{"formula": "rhombohedral Cd5MgS2Se4", "sg": "R3", "xc": "vdW-DF2", "calculated width of the largest electronic gap close to E_F [eV]": 0.849, "calculated energy gap between occupied and unoccupied states [eV]": 0.849}
{"formula": "perovskite VYO3", "sg": "Pnma", "case": "Se at the O position (5-fold site), 1 of 24 replaced", "xc": "B3PW91", "remark": "doubtful", "calculated width of the largest electronic gap close to E_F [eV]": 2.414, "calculated energy gap between occupied and unoccupied states [eV]": 2.414, "cell spin magnetic moment [Bohr magnetons]": 12, "largest local magnetic moment (spin contribution) [Bohr magnetons]": 1.848, "expt.": "undoped VYO3 (orthorhombic perovskite, G-type spin and C-type orbital order, Pnma): band gap 1.5 eV (single crystal, 10 K, reflectivity with Kramers-Kronig analysis)"}